Benchmark for Tl10Hg3Cl16 (I4/m)

Volume. Measurements give 29.49 Å³/atom (diffraction). Calculations give 28.19 Å³/atom with r²SCAN+rVV10.